DFT results

compound & space group & system & theory & remark & result & experimental value \\
\hline
cotunnite-type SrH$_{2}$ & - & biaxially strained by -3.6% in the (001) plane & DFT-PBE & - & longest distance from H to its first shell of neighbours 3.030 Å; strain normal to the (001) plane 2.250 % & - \\
GeSi$_{5}$C$_{6}$ & #156 & - & SevenNet-l3i5 (machine-learned potential) & - & lowest optical phonon at the zone centre (negative if imaginary) 102.6 cm⁻¹ & - \\
Ni$_{4}$AlSi & #187 & - & SevenNet-l3i5 (machine-learned potential) & - & elastic constant C44 28.39 GPa & - \\
Al$_{2}$NP & #156 & - & DFT-PBE & - & formation energy -0.7 eV per atom & - \\
SnMoS$_{4}$ & #187 & - & DFT-r2SCAN & - & computed band gap 0.2 eV & - \\
HfVO$_{4}$ & #26 & under uniaxial strain of +0.5% in the [001] direction & DFT (LDA) & - & lattice constant a 3.812 Å; lattice constant b 9.040 Å; lattice constant c 5.857 Å; density 4.829 g/cm³; mean distance to the nearest neighbour 1.855 Å; shortest distance from Hf to its first shell of neighbours 1.906 Å & - \\
Ba$_{3}$SnO$_{4}$ & - & freestanding sheet, uniaxial Δa/a$_{0}$ = -1%, with a the shortest lattice vector & PW91 & doubtful & ionization energy 3.3 eV & - \\
PbGeSi2O8 & C2 & - & r²SCAN+rVV10 & - & computed band gap 2.4 eV & - \\
Fe2Ni & Fd-3m & - & DFT-PBE & - & formation energy 0.2 eV per atom & - \\
CuClBr & - & sheet & DFT-PBE & doubtful & work function 6.0 eV & - \\
Pb3ZrTi2O9 & Cmmm & at 1.5 GPa & DFT-PBEsol & - & computed band gap 2.0 eV & - \\
trigonal Rb$_{2}$GeF$_{6}$ & - & - & RPBE & - & electron effective mass 0.70 electron masses & - \\
ordered Ga$_{0.5}$Al$_{0.5}$BN$_{2}$ & #8 & under uniaxial strain of +1.5% in the [001] direction & DFT-PBEsol & - & static dielectric constant 11 & - \\
ordered PbS$_{0.25}$Se$_{0.75}$ & #123 & under uniaxial strain of -4.5% in the [001] direction & DFT-PBEsol & - & volume 27 Å³ per atom & - \\
SnGeS4 & P-3m1 & - & HSEsol & - & computed smallest direct gap 1.798 eV & - \\
hexagonal WC & - & biaxially strained by -1% in the (0001) plane & DFT-PBEsol & - & volume 10 Å³ per atom & unstrained WC (P-6m2): volume = 10.38 Å³/atom (300 K, diffraction) \\
Pb2ZrHfSe6 & Cm & - & DFT-PBE & - & volume 34 Å³ per atom & - \\
Ba$_{2}$BiNbO$_{6}$ & #87 & - & TPSS & - & hole mass (harmonic mean over directions) 0.396 m_e & - \\
anatase HfO$_{2}$ & #141 & - & r²SCAN+rVV10 & doubtful: it includes the strain energy of another functional's geometry & formation energy -3.9 eV per atom & HfO2 (P21/c): formation enthalpy = -1145 kJ/mol, or -3.955 eV/atom (298 K, Barin thermochemical tables) \\
ordered CdSe$_{0.5}$Te$_{0.5}$ & #166 & - & rev-vdW-DF2 & - & formation energy -0.4 eV per atom & - \\
Li2Sn & Fm-3m & - & LDA (VWN) & - & density of states within about 0.2 eV of the Fermi level 0.665 states/eV per atom; mean Fermi velocity 6.365 10⁵ m/s & - \\
Lu2Pd2Pb & P4/mbm & - & DFT-PBEsol & - & density of states within about 0.2 eV of the Fermi level 0.538 states/eV per atom & - \\
Heusler Ni$_{2}$MnSn & - & biaxially strained by -1.6% in the (111) plane & DFT-PBEsol & - & volume 13 Å³ per atom & unstrained Ni2MnSn (Fm-3m): volume = 13.85 Å³/atom (diffraction) \\
cubic LaTiO3 & Pm-3m & at 4 GPa & PBE+rVV10L & - & computed band gap 0.0 eV & LaTiO3 (Pnma) at ambient pressure: band gap = 0.2 eV (300 K, optical conductivity) \\
Hf$_{2}$CoPd$_{2}$Si$_{4}$ & #44 & - & DFT-PBE & - & volume 17 Å³ per atom & - \\
ZrO$_{2}$ & #137 & - & DFT-PBEsol & - & shear modulus (Hill average) 76.84 GPa; Young's modulus (Hill average) 203.2 GPa; elastic constant C11 372.6 GPa; elastic constant C12 223.3 GPa; elastic constant C13 65.34 GPa & Young's modulus = 205 GPa (298 K, partially stabilised with 3 mol% Y2O3); ZrO2 (monoclinic, P21/c): shear modulus = 96 GPa (polycrystal, 298 K) \\
ZrNbCN & #123 & -1.5% axial strain along [001] at fixed cross-section & vdW-DF-cx & without LO-TO splitting & highest zone-center phonon 599 cm⁻¹ & - \\
NaNbO$_{2}$ & #166 & - & MACE-MPA-0 (machine-learned potential) & - & volume 11 Å³ per atom & NaNbO2 (P63/mmc): volume = 11.01 Å³/atom (diffraction) \\
ZrTi$_{2}$GeO$_{8}$ & #8 & - & DFT (LDA) & - & hole mass (harmonic mean over directions) 2.317 m_e & - \\
ZrMoN$_{2}$ & #164 & - & revTPSS & - & density of states within about 0.2 eV of the Fermi level 0.297 states/eV per atom; mean Fermi velocity 3.678 10⁵ m/s & - \\
Si$_{2}$GeO$_{6}$ & #5 & - & DFT (LDA) & doubtful: it includes the strain energy of another functional's geometry & formation energy -2.6 eV per atom & - \\
Ga2BP3 & Imm2 & -3% biaxial strain in the (001) plane & DFT-PBEsol & - & hole mass (harmonic mean over directions) 0.243 m_e; energy relative to the unstrained cell 19.08 meV/atom; mean in-plane stress, positive in tension -6.286 GPa & - \\